{"formula": "SrCaMg4Bi4", "sg": "No. 10", "xc": "SevenNet-l3i5 (machine-learned potential)", "bulk modulus [GPa]": 34}
{"formula": "VWCN", "sg": "R3m", "xc": "PET-OMAD-S (machine-learned potential)", "bulk modulus [GPa]": 310}
{"formula": "MoZrCN", "sg": "P4/mmm", "xc": "DFT (r2SCAN)", "bulk modulus [GPa]": 288}
{"formula": "TaW4", "sg": "Fmmm", "xc": "EAM (force field)", "bulk modulus [GPa]": 283}
{"formula": "SbIn", "sg": "No. 221", "case": "with the lattice vectors of RhIn", "xc": "MACE-MPA-0 (machine-learned potential)", "bulk modulus [GPa]": 392, "measured": "unstrained SbIn (zincblende, F-43m): bulk modulus = 45.6 GPa (ultrasonic)"}
{"formula": "Ir2CoNi5Si8", "sg": "No. 6", "xc": "MACE-MPA-0 (machine-learned potential)", "bulk modulus [GPa]": 172}
{"formula": "SnCdZn2O4", "sg": "No. 6", "xc": "MACE-MPA-0 (machine-learned potential)", "bulk modulus [GPa]": 68}
{"formula": "α-tin", "xc": "PBE+D3(BJ)", "bulk modulus [GPa]": 40, "measured": "bulk modulus = 43 GPa (diamond cubic (alpha))"}
{"formula": "nickel(II) oxide (NiO)", "sg": "No. 166", "xc": "AM05", "bulk modulus [GPa]": 224, "measured": "bulk modulus = 170.99 GPa (trigonal, single crystal, 296 K, isothermal, Hill average, ultrasonic pulse)"}
{"formula": "Mn2FeCo", "sg": "P4/mmm", "xc": "SevenNet-0 (machine-learned potential)", "bulk modulus [GPa]": 94}
{"formula": "B20 iron monosilicide", "xc": "DFT (PBE)", "bulk modulus [GPa]": 220, "measured": "bulk modulus = 176 GPa (B20, single crystal, single-crystal X-ray diffraction)"}
{"formula": "In4NP2As", "sg": "R3m", "xc": "PET-MAD-S 1.6 (machine-learned potential)", "bulk modulus [GPa]": 71}
{"formula": "hafnium diselenide (HfSe2)", "sg": "No. 205", "xc": "PBE+D3(BJ)", "bulk modulus [GPa]": 93}
{"formula": "MgSiO3", "sg": "R32", "xc": "MACE-MPA-0+D3(BJ) (machine-learned potential)", "bulk modulus [GPa]": 215, "measured": "MgSiO3 (orthorhombic perovskite (Pbnm), Pnma): bulk modulus = 253 GPa (300 K, Brillouin light scattering)"}
{"formula": "hcp Al", "sg": "P63/mmc", "xc": "DFT (r2SCAN)", "bulk modulus [GPa]": 89, "measured": "Al (Fm-3m): bulk modulus = 70 GPa"}
{"formula": "zinc-blende hafnium monocarbide", "sg": "No. 216", "xc": "DFT (PBEsol)", "bulk modulus [GPa]": 167, "measured": "HfC (Fm-3m): bulk modulus = 241 GPa (298 K)"}
{"formula": "Fe6PtNi", "sg": "No. 123", "xc": "MACE-MPA-0 (machine-learned potential)", "bulk modulus [GPa]": 199}
{"formula": "KLaRu2O6", "sg": "No. 123", "xc": "SevenNet-l3i5 (machine-learned potential)", "bulk modulus [GPa]": 167}
{"formula": "HfTe2", "sg": "P63mc", "xc": "r²SCAN+rVV10", "bulk modulus [GPa]": 26}
{"formula": "SnSi4C3Ge2", "sg": "No. 160", "xc": "GFN1-xTB (tight binding)", "bulk modulus [GPa]": 113}
{"formula": "Ba2NbZrO6", "sg": "No. 123", "xc": "SevenNet-0 (machine-learned potential)", "bulk modulus [GPa]": 151}
{"formula": "SrHfCu8Ge2", "sg": "No. 65", "xc": "PET-OMAD-S (machine-learned potential)", "bulk modulus [GPa]": 117}
{"formula": "niobium phosphide (NbP)", "sg": "No. 194", "xc": "DFT (r2SCAN)", "bulk modulus [GPa]": 190, "measured": "NbP (I41md): bulk modulus = 207 GPa (synchrotron XRD in a diamond anvil cell)"}
{"formula": "ZnSiSb2", "sg": "No. 160", "xc": "MACE-MPA-0 (machine-learned potential)", "bulk modulus [GPa]": 45}